Simulation summary

- TcCo3P2 (Pmc21): r2SCAN+rVV10 volume 11 A^3/atom
- SrAgBi (P63mc): DFT (PBE) volume 30 A^3/atom [expt.: SrAgBi (P63/mmc): volume 29.10 Å³/atom (diffraction)]
- SrRh3Pb2 (P6mm): r2SCAN meta-GGA volume 22 A^3/atom
- BePO3F (P2221): r2SCAN+rVV10 volume 12 A^3/atom
- Li4Fe3RuO8 (Pm): r2SCAN+U volume 9 A^3/atom
- Li2GeAs2 (C2/c): r2SCAN meta-GGA volume 21 A^3/atom
- orthorhombic CsPbBr3: r2SCAN meta-GGA volume 41 A^3/atom [expt.: volume 39.83 Å³/atom (diffraction)]
- KCoO2 (I-42d): r2SCAN+U volume 15 A^3/atom [expt.: KCoO2 (P4/nmm): volume 14.36 Å³/atom (diffraction)]